DFT results

When Ag3SeF2 in Immm is calculated with HISS (remark: doubtful: it relaxed to a cell whose proportions differ from the given one's by over 8%), the theoretical band gap is 0.00 eV.
When Ga5N3As2 in R3m is calculated with SOGGA, the theoretical band gap is 0.00 eV.
We ran HSE06 hybrid DFT on Cs2Li2PtO4 in C2/m and found that its theoretical band gap is 2.37 eV.
We ran HSEsol on CaSb2TiO6 in R3 and found that its theoretical band gap is 3.93 eV.
When MgTiF6 in R-3 is calculated with HSE06 hybrid DFT, the theoretical band gap is 6.94 eV.
When γ-gallium monoselenide (+2.4% uniaxial strain along [1-100]) is calculated with r²SCAN+D3(BJ) (remark: doubtful: two programs disagree under rev-vdW-DF2), the theoretical band gap is 1.18 eV. In experiments on unstrained GaSe (R3m), the band gap is 2.1 eV (Photoluminescence).
We ran HSE06 hybrid DFT on LaAgCdP2 in P3m1 (on the lattice of LaAgCdAs2) and found that its theoretical band gap is 1.32 eV.
When In4AuSb5 in I-4 (on the lattice of In4GaSb5) is calculated with DFT (PBEsol), the theoretical band gap is 0.00 eV.
We ran DFT (PBEsol) on AlBNAs in Pmm2 (on the lattice of AlBNP) and found that its theoretical band gap is 0.00 eV.
We ran AM05 on MnLi5 in Cmmm (on the lattice of MnPt5) and found that its theoretical band gap is 0.00 eV.
When TiTa4Mo in C2/m (+1.5% uniaxial strain along [100]) is calculated with WC, the theoretical band gap is 0.00 eV.
We ran PBEsol0 on ordered Mg0.8Cd0.2S in I-4m2 and found that its theoretical band gap is 4.31 eV.
We ran HSE06 hybrid DFT on Fr2NaGaCl5F in I4mm and found that its theoretical band gap is 4.46 eV.
We ran HSE06 hybrid DFT on InAuSb2 in P-4m2 (on the lattice of InGaSb2) and found that its theoretical band gap is 0.00 eV.
When Mg3Hf3NiPd5 in Cmm2 is calculated with HSE12s, the theoretical band gap is 0.00 eV.
When Sn3Si5GeC3 in Cm (-3% biaxial strain in the (001) plane) is calculated with HISS+SOC, the theoretical band gap is 0.43 eV.
We ran TASK on Zr3Sn in P6_3/mmc and found that its theoretical band gap is 0.00 eV. Experiment gives Zr3Sn (A15, Pm-3n) a band gap of 0 eV (a metal, no gap).
When TiPtAl in P6_3/mmc (-1.2% uniaxial strain along [11-20]) is calculated with rev-vdW-DF2, the theoretical band gap is 0.00 eV.
When cobalt monoboride (CoB) in Pnma (+1.5% biaxial strain in the (010) plane) is calculated with DFT (PBEsol), the theoretical band gap is 0.00 eV. In experiments on unstrained CoB (Pnma), the band gap is 0 eV (a metal, no gap).
We ran B1WC on 3C-carborundum and found that its theoretical band gap is 2.28 eV. As measured, it has a band gap of 2.39 eV (3C, 298 K).
We ran HSE06 hybrid DFT on ordered Zn0.5Hg0.5Te in P3m1 (+1.5% biaxial strain in the (11-20) plane) and found that its theoretical band gap is 0.55 eV.
We ran HSE06 hybrid DFT on RbZn4P3 in R-3m and found that its theoretical band gap is 1.05 eV.
When B2 nickel monoaluminide in Pm-3m (+1.5% shear strain between [110] and [001]) is calculated with HSE06 hybrid DFT, the theoretical band gap is 0.00 eV. As measured, unstrained NiAl (CsCl structure, Pm-3m) has a band gap of 0 eV (metallic, no gap).
We ran HSE06 hybrid DFT on Ge2SeTe in R3m (+1.5% uniaxial strain along [1-100]) and found that its theoretical band gap is 0.48 eV.
We ran DFT-LDA on Sr2SeBr2 in C2/m and found that its theoretical band gap is 3.15 eV.
When TiSi4C5 in I-4 is calculated with HSE06 hybrid DFT, the theoretical band gap is 2.72 eV.
When Ti4GeC2Sb in P-6m2 is calculated with HSE03, the theoretical band gap is 0.00 eV.
When Sr3PBr3 in Pm-3m (on the lattice of Ca3PBr3) is calculated with HSE06 hybrid DFT, the theoretical band gap is 1.88 eV.
When lanthanum fluoroselenide (LaSeF) in P-6m2 is calculated with B3PW91, the theoretical band gap is 2.61 eV. As measured, LaSeF (P4/nmm) has a band gap of 2.2 eV.
When Li5H4F in R-3m is calculated with HSE06 hybrid DFT, the theoretical band gap is 4.71 eV.
When Ba2LaTaO6 in C2/m (at 5 GPa) is calculated with HSE06 hybrid DFT, the theoretical band gap is 5.18 eV.
When HfSn2S5Se in P3m1 (on the lattice of HfTi2S5Se) is calculated with r²SCAN+D3(BJ)+SOC, the theoretical band gap is 0.21 eV.